AM05 run on ordered Zn₀.₇₅Cd₀.₂₅Te (P-43m, cubic) finished: V/N = 30 Å³/atom
r²SCAN run on KTaO₃ (Pm-3m, cubic), input structure in space group R3c finished: V/N = 13 Å³/atom; vs measured: volume = 12.69 Å³/atom (298 K, diffraction)
PBEsol run on KN₃ (P4/mmm, tetragonal) (remark: without LO-TO splitting) finished: highest-frequency Γ mode without LO–TO splitting = 2212 cm^-1; vs measured: KN3 (I4/mcm): highest zone-centre phonon = 2002 cm⁻¹ (infrared)
PBEsol run on As₂SeTe₂, free-standing 2D crystal, with the lattice vectors of Sb₂SeTe₂ finished: lowest zone-centre optic mode frequency (negative when imaginary) = 21.61 cm^-1
rev-vdW-DF2 run on K₂CdF₂I₂ (P4/mmm, tetragonal) finished: m_h* (harmonic average over directions) = 0.814 m_e
PET-MAD-S 1.6 (machine-learned potential) run on B1 HfN finished: compression modulus = 232 GPa; vs measured: bulk modulus = 306 GPa (rock salt, from single-crystal elastic constants)
WC run on MnCoPdNi (Pmm2, orthorhombic), +2% (010) biaxial strain finished: theoretical VBM–CBM gap = 0.0 eV
PBEsol run on GaAlNP (P3m1) finished: ΔH_f = -0.5 eV atom⁻¹
PBEsol run on LuYSc₂O₆ (P4/mmm, tetragonal), with the lattice vectors of LaYSc₂O₆ finished: theoretical E_g^dir = 2.425 eV
LDA run on TiSiO₄ (Cmmm, orthorhombic) (remark: doubtful) finished: static relative permittivity = 65; vs measured: Ti0.5Si0.5O2 (alloy): static permittivity = 23 (sol-gel film calcined at 600 C, 0.5 kHz to 13 MHz, approximate)
PBEsol run on ordered Ga₀.₈₇₅Al₀.₁₂₅Sb₀.₂₅As₀.₇₅ (R3, rhombohedral) finished: density = 5.681 g/cc, average nearest-neighbor distance = 2.472 Å, a-axis length = 10.02 Å, unit cell dimension c = 12.18 Å, ⟨d⟩ from the Sb site to its 4 NNs = 2.671 Å
PET-MAD-S 1.6 (machine-learned potential) run on ScGaN2 (P3m1) finished: elastic stiffness c44 = 59.10 GPa, ν_VRH = 0.324, aggregate compressional wave velocity V_P = 7.161 km s⁻¹, polycrystalline shear wave velocity = 3.654 km s⁻¹, Debye temperature derived from elastic moduli = 520.1 K